Computed values

Crystal; Space group; System; Method; V/N [Å³ per atom]; expt.
CrB-type CuZr; -; -; AM05; 16.8; -
fluorite-type cobalt disilicide; Fm-3m; biaxial ε∥ = -2.25%, (110) plane; vdW-DF2; 13.4; unstrained CoSi2 (Fm-3m): volume 12.87 Å³/atom (diffraction)
Ba2AuInCl8; P4mm; external pressure of 1 GPa; PBE+D3(BJ); 27.6; -
CoCu; P-6m2; uniaxial strain ∥ [11-20]: -0.8%; PET-OMat-S (machine-learned potential); 11.3; -
AgCu3Ni2Sn2; Amm2; biaxial ε∥ = -1.5%, (010) plane; PET-MAD-S 1.6 (machine-learned potential); 14.1; -
Li2SrGa2; I4/mmm; -; GGA-PBE; 22.7; -
TaNb3P4; C2; biaxial ε∥ = -1.5%, (001) plane; PET-OMat-S (machine-learned potential); 15.7; -
HfN; P63/mmc; at 5 GPa, started as NiAs type; PET-MAD-S 1.6 (machine-learned potential); 11.7; HfN (Fm-3m) at ambient pressure: volume 11.53 Å³/atom (diffraction)
Mo4S5Se3; Pm; -1.6% biaxial strain in the (001) plane; PET-OMAD-S+D3(BJ) (machine-learned potential); 16.8; -
TaNbN2; P-6; -; PET-OMat-S (machine-learned potential); 11.7; -
MoSTe; P-3m1; -0.8% biaxial strain in the (0001) plane; SevenNet-l3i5+D3(BJ) (machine-learned potential); 20.7; -
K2AgTlI6; Fm-3m; external pressure of 2 GPa; GGA-PBE; 39.7; -